Computed values

| formula | space group | case | measured | theory | remark | result |
|---|---|---|---|---|---|---|
| AgSeTl | Pnma | - | - | PBE | - | computed smallest direct gap 0.606 eV |
| Al3As2Sb | P3m1 | - | - | LDA (VWN) | - | average electron effective mass 0.09 mₑ |
| BiBrSn2 | Amm2 | pressure: 1.5 GPa | - | rVV10 | - | mean atomic volume 30.7 A^3/atom |
| GeO4Si | Cmmm | under uniaxial strain of -1% in the [100] direction | - | PBE | - | cell parameter a 6.065 Å; cell parameter along the b axis 6.194 Å; lattice parameter c 2.811 Å; ρ 5.180 g/cm^3; nearest-neighbor distance averaged over all atoms 1.816 Å; d_min(O–first shell) 1.800 Å |
| HgSe2Zn | P3m1 | - | - | r2SCAN | - | cell parameter a 4.165 Å; lattice parameter c 6.930 Å; ρ 6.761 g/cm^3; nearest-neighbor distance averaged over all atoms 2.514 Å; d_min(Se–first shell) 2.450 Å; maximum distance from Se to its first-shell neighbors 2.648 Å |
| Al3AsSb2 | Imm2 | +2.4% biaxial strain in the (001) plane, other dimensions held | - | LDA | - | softest optical mode frequency at q = 0 (negative if unstable) 68.08 cm⁻¹ |
| HfO6Pb2Ti | R3m | - | - | PBEsol | - | longitudinal sound velocity vl (polycrystalline) 4.658 km s⁻¹; shear sound speed (polycrystalline) 2.172 km s⁻¹; Debye temperature from elastic constants 308.8 K |
| Al2Cu2SSe3 | C2 | - | - | PBE | - | harmonic mean of the directional hole effective masses 0.431 mₑ |
| C4NbV3 | Cmmm | - | - | r2SCAN | - | average DOS within approximately ±0.2 eV of the Fermi level 0.474 states/eV per atom |
| Al4As3P | Amm2 | - | - | PBEsol | - | computed smallest direct gap 1.299 eV |
| AgI3K2 | P-3m1 | - | - | PBE0 | - | computed smallest direct gap 4.070 eV |
| rock-salt PbTe | Fm-3m | - | smallest direct gap = 0.32 eV (rocksalt, 300 K, direct) | optB88-vdW | - | computed smallest direct gap 0.882 eV |
| SnPtS2Se2 | Pm | - | - | MACE-MPA-0+D3(BJ) (machine-learned potential) | - | softest optical mode frequency at q = 0 (negative if unstable) 27.14 cm⁻¹ |
| CaNb2O6Ta | Amm2 | -1.5% equibiaxial strain in (100) | - | PBEsol | - | mean atomic volume 12.1 A^3/atom |
| Mg5S7Zn2 | Immm | - | - | vdW-DF-cx | - | heat of formation -1.37 eV per atom |
| β′-NbRu | - | - | volume = 15.21 Å³/atom (diffraction) | RPBE | - | mean atomic volume 16.3 A^3/atom |
| L21 AlRu2Ti | - | - | - | PBE | - | softest optical mode frequency at q = 0 (negative if unstable) 184.2 cm⁻¹ |
| Ge8S2Se5Te | Pm | +2% strain along [100], no Poisson relaxation | - | rev-vdW-DF2 | - | nearest-neighbor distance averaged over all atoms 2.552 Å; d_min(Te–first shell) 2.758 Å; maximum distance from Te to its first-shell neighbors 2.791 Å |
| orthorhombic InS | Pnnm | - | volume = 23.29 Å³/atom (diffraction) | SevenNet-0 (machine-learned potential) | doubtful: it relaxed to a cell whose proportions differ from the given one's by over 8% | mean atomic volume 25.9 A^3/atom |
| Mo3Se8W | Pmm2 | under uniaxial strain of +1.5% in the [100] direction | - | rev-vdW-DF2 | - | computed bandgap energy 0.81 eV |
| Cd2STe | P3m1 | - | - | r2SCAN | - | computed bandgap energy 0.47 eV |
| MnS2 | Fd-3m | spin-unpolarized | - | PBE | - | average DOS within approximately ±0.4 eV of the Fermi level 1.378 states/eV per atom |
| ZnGaAlSe4 | I-4 | at 0.5 GPa | - | PBEsol | without LO-TO splitting | ω_max(Γ) 369 cm⁻¹ |
| PtS2 | P-3m1 | - | - | GFN1-xTB (tight binding) | - | softest optical mode frequency at q = 0 (negative if unstable) -242.7 cm⁻¹ |